First-principles data

r2SCAN+D3(BJ) run on Pt3SeS3Te2 in #156 finished: lattice constant a = 3.750 Å, lattice constant c = 15.33 Å, density = 9.033 g/cm³, mean distance to the nearest neighbour = 2.508 Å
HSE06 run on chalcopyrite MgSiAs2 in I-42d finished: lattice constant a = 5.908 Å, lattice constant c = 10.69 Å, density = 3.599 g/cm³, mean distance to the nearest neighbour = 2.421 Å, shortest distance from Mg to its first shell of neighbours = 2.616 Å, longest distance from Mg to its first shell of neighbours = 2.616 Å [measured: a = 5.908, c = 10.6 Å]
HSE06 run on Mg2BeSeTe2 in #44, under biaxial strain of +2.4% in the (010) plane finished: lattice constant a = 4.266 Å, lattice constant b = 12.70 Å, lattice constant c = 6.200 Å, density = 3.874 g/cm³, mean distance to the nearest neighbour = 2.494 Å, shortest distance from Te to its first shell of neighbours = 2.443 Å
r²SCAN run on IrO3 in #167, under biaxial strain of +2% in the (11-20) plane finished: lattice constant a = 4.889 Å, lattice constant c = 13.04 Å, density = 8.995 g/cm³, mean distance to the nearest neighbour = 1.920 Å, shortest distance from O to its first shell of neighbours = 1.916 Å, longest distance from O to its first shell of neighbours = 1.931 Å
r²SCAN run on W3Si2 in #127, under biaxial strain of -2% in the (001) plane finished: lattice constant a = 6.432 Å, lattice constant c = 3.401 Å, density = 14.35 g/cm³, mean distance to the nearest neighbour = 2.476 Å, shortest distance from W to its first shell of neighbours = 2.512 Å, longest distance from W to its first shell of neighbours = 2.556 Å
r2SCAN+D3(BJ) run on C4H16Cl4FeN2 in #14 finished: lattice constant a = 7.716 Å, lattice constant b = 11.10 Å, lattice constant c = 15.42 Å, density = 1.600 g/cm³, mean distance to the nearest neighbour = 1.285 Å, β of the conventional cell = 114.4 °
r²SCAN run on In5GaAs3Sb3 in #25, uniaxially strained by +1.2% along [100] finished: lattice constant a = 4.478 Å, lattice constant b = 13.31 Å, lattice constant c = 6.225 Å, density = 5.522 g/cm³, mean distance to the nearest neighbour = 2.654 Å, shortest distance from Sb to its first shell of neighbours = 2.646 Å
HSE06+D3 run on C10H4F2O2Te in #62 (remark: doubtful: two programs disagree under rVV10) finished: lattice constant a = 20.31 Å, lattice constant c = 4.156 Å
r²SCAN run on Ag9Cu in C2/m, at 8 GPa finished: lattice constant a = 19.82 Å, lattice constant b = 2.811 Å, lattice constant c = 5.711 Å, density = 10.91 g/cm³, mean distance to the nearest neighbour = 2.761 Å, shortest distance from Cu to its first shell of neighbours = 2.717 Å
PBEsol run on InGa4Al2N7 in R3m finished: lattice constant a = 3.200 Å, lattice constant c = 55.25 Å, density = 5.550 g/cm³, mean distance to the nearest neighbour = 1.934 Å
HSE06 run on SnCa6SiO2 in #225 finished: lattice constant a = 6.747 Å, lattice constant c = 9.543 Å, density = 3.205 g/cm³, mean distance to the nearest neighbour = 2.583 Å
r²SCAN run on Sn4GeSi3 in #156, at 2 GPa finished: lattice constant a = 4.158 Å, lattice constant c = 14.15 Å, density = 4.951 g/cm³, mean distance to the nearest neighbour = 2.537 Å, shortest distance from Sn to its first shell of neighbours = 2.569 Å, longest distance from Sn to its first shell of neighbours = 2.708 Å
PBE+U run on In3Pd3Eu in #59 finished: lattice constant a = 4.562 Å, lattice constant b = 7.639 Å, lattice constant c = 8.929 Å
HSE06 run on Cu3As2O8 in #2 (remark: not the ground state) finished: lattice constant a = 5.075 Å, lattice constant b = 5.618 Å, lattice constant c = 6.373 Å, density = 4.877 g/cm³, mean distance to the nearest neighbour = 1.737 Å, shortest distance from As to its first shell of neighbours = 1.657 Å [measured: Cu3As2O8 (lammerite, P21/c): density 5.263 g/cm³ (X-ray density from cell)]
PBEsol run on CoPt3Ni4 in Imm2 finished: lattice constant a = 3.589 Å, lattice constant b = 3.709 Å, lattice constant c = 14.77 Å, density = 14.85 g/cm³, mean distance to the nearest neighbour = 2.531 Å, shortest distance from Pt to its first shell of neighbours = 2.521 Å
PBEsol run on Ni7PdPtMn3 in #47, at 6 GPa finished: lattice constant a = 3.616 Å, lattice constant b = 3.630 Å, lattice constant c = 10.37 Å, density = 10.70 g/cm³, mean distance to the nearest neighbour = 2.465 Å, shortest distance from Pd to its first shell of neighbours = 2.562 Å
r²SCAN run on CuPdZr2 in #123, uniaxially strained by +1% along [110] finished: lattice constant a = 3.349 Å, lattice constant c = 6.398 Å, density = 8.157 g/cm³, mean distance to the nearest neighbour = 2.835 Å, shortest distance from Pd to its first shell of neighbours = 2.874 Å, longest distance from Pd to its first shell of neighbours = 3.349 Å
PBEsol run on gamma-MgH2 finished: lattice constant a = 4.468 Å, lattice constant b = 5.386 Å, lattice constant c = 4.889 Å, density = 1.486 g/cm³, mean distance to the nearest neighbour = 1.902 Å [measured: a = 4.521, b = 5.438, c = 4.934 Å (295 K, powder diffraction, on the paper's own axes); MgH2 (P42/mnm): density 1.4 g/cm³]
PBEsol run on Fe3Ni5 in R-3m, at 2.5 GPa finished: lattice constant a = 2.458 Å, lattice constant c = 48.39 Å, density = 9.072 g/cm³, mean distance to the nearest neighbour = 2.455 Å
r²SCAN run on CoTaSc2 in #44, under biaxial strain of -1% in the (010) plane finished: lattice constant a = 3.183 Å, lattice constant b = 4.762 Å, lattice constant c = 9.445 Å, density = 7.652 g/cm³, mean distance to the nearest neighbour = 2.592 Å, shortest distance from Co to its first shell of neighbours = 2.428 Å
r²SCAN run on Zn2Ag5Cd in #139 finished: lattice constant a = 6.573 Å, lattice constant c = 6.265 Å, density = 9.601 g/cm³, mean distance to the nearest neighbour = 2.802 Å
HSE06 run on Sr4As2ClBr in #2, at 1.5 GPa finished: lattice constant a = 8.773 Å, lattice constant b = 8.842 Å, lattice constant c = 8.844 Å, density = 4.180 g/cm³, mean distance to the nearest neighbour = 3.050 Å, shortest distance from Br to its first shell of neighbours = 3.150 Å
HSE06+D3 run on Ge2H6O2S in #63 finished: lattice constant a = 7.820 Å, lattice constant b = 9.502 Å, lattice constant c = 8.532 Å, density = 2.256 g/cm³, mean distance to the nearest neighbour = 1.499 Å, shortest distance from Ge to its first shell of neighbours = 1.515 Å
r2SCAN+D3(BJ) run on Pt4SnS7Se3 in #156 finished: lattice constant a = 3.621 Å, lattice constant c = 26.55 Å, density = 7.492 g/cm³, mean distance to the nearest neighbour = 2.454 Å, shortest distance from Se to its first shell of neighbours = 2.481 Å, longest distance from Se to its first shell of neighbours = 2.651 Å
r²SCAN run on V2MoGe2 in P4/mbm finished: lattice constant a = 6.588 Å, lattice constant c = 3.307 Å, density = 7.938 g/cm³, mean distance to the nearest neighbour = 2.505 Å, shortest distance from Mo to its first shell of neighbours = 2.562 Å, longest distance from Mo to its first shell of neighbours = 2.562 Å
HSE06+D3 run on CH4 in #217 (remark: doubtful: two programs disagree under rVV10) finished: lattice constant a = 4.545 Å
r²SCAN run on Sn3NiBa in #107 finished: lattice constant a = 4.840 Å, lattice constant c = 10.95 Å, density = 7.150 g/cm³, mean distance to the nearest neighbour = 2.770 Å [measured: a = 4.82 Å (single crystal, single-crystal X-ray diffraction)]
r²SCAN run on NiW2TiSi4 in #6, uniaxially strained by +2.4% along [010] finished: lattice constant a = 4.773 Å, lattice constant b = 4.111 Å, lattice constant c = 5.687 Å, density = 8.885 g/cm³, mean distance to the nearest neighbour = 2.400 Å, shortest distance from Ti to its first shell of neighbours = 2.533 Å
PBEsol run on TmIn3 in Pm-3m finished: lattice constant a = 4.554 Å, density = 9.026 g/cm³, mean distance to the nearest neighbour = 3.220 Å [measured: a = 4.561 Å (diffraction)]
r²SCAN run on hcp Mg in P63/mmc, +1% biaxial strain in the (0001) plane finished: lattice constant a = 3.203 Å, longest distance from Mg to its first shell of neighbours = 3.203 Å [measured: unstrained Mg (hexagonal, P63/mmc): a = 3.203, c = 5.199 Å]
HSE06 run on In2S3 in R-3c, +0.75% uniaxial strain along [0001] finished: lattice constant a = 6.573 Å, lattice constant c = 17.80 Å, density = 4.875 g/cm³, mean distance to the nearest neighbour = 2.562 Å, shortest distance from S to its first shell of neighbours = 2.562 Å, longest distance from S to its first shell of neighbours = 2.709 Å [measured: unstrained In2S3 (I41/amd): density 4.63 g/cm³; unstrained In2S3 (R-3c): a = 6.561, c = 17.57 Å (diffraction)]
r²SCAN run on In6N3P2As in #25 finished: lattice constant a = 3.483 Å, lattice constant b = 5.235 Å, lattice constant c = 11.23 Å, density = 7.035 g/cm³, mean distance to the nearest neighbour = 2.418 Å